First-principles data

Q: What does DFT-PBEsol give for Ni3Sn-type InNi3 (+4.5% biaxial (0001) strain at constant perpendicular cell length)?
A: The calculated electronic band gap is 0.00 eV.
When unstrained InNi3 (P63/mmc) is measured, the band gap is 0 eV (a metal, no gap).